Within HSEsol, chalcopyrite CdSnAs2 (I-42d) is found to have a polycrystalline shear modulus G of 28.0 GPa, an effective isotropic Young modulus Y of 72.6 GPa, an effective isotropic Poisson ratio of 0.298, a stiffness matrix element C11 of 84.5 GPa, a stiffness matrix element C12 of 47.6 GPa and a stiffness matrix element C13 of 48.1 GPa. As measured, it has a Young's modulus of 75 GPa.
AlB2-type TaB2 (P6/mmm) was studied in optB86b-vdW, where its lattice parameter a equals 3.094 angstrom and its lattice parameter c equals 3.318 angstrom. In experiments on it, a = 3.08, c = 3.27 Å (AlB2 type).
Within OFR2, B20 PdGa is found to have a lattice parameter a of 4.883 angstrom. Measurements on it find a = 4.897 Å (295 K, Guinier powder X-ray diffraction).
indium chloride (InCl$_{3}$) (C2/m) was studied in DFT (r2SCAN), where its atomization energy per atom equals 2.95 eV atom⁻¹. Experimentally, InCl3 (C2/m) has a cohesive energy of 2.92 eV per atom (heats of formation).